## CaSb2Zn2 [P-3m1, trigonal]
r2SCAN+rVV10 results
calculated band gap: 0.16 eV
measured: band gap 0.26 eV (polycrystal, thermal gap from the Seebeck maximum)

## EuCl2·2H2O [C2/c, monoclinic]
r2SCAN+D3 results
remark: the magnetic order is undecided
largest atomic moment: 6.83 μB
magnetisation: 0.70 T
lead of parallel spins over the best other order: 0.0 meV per magnetic atom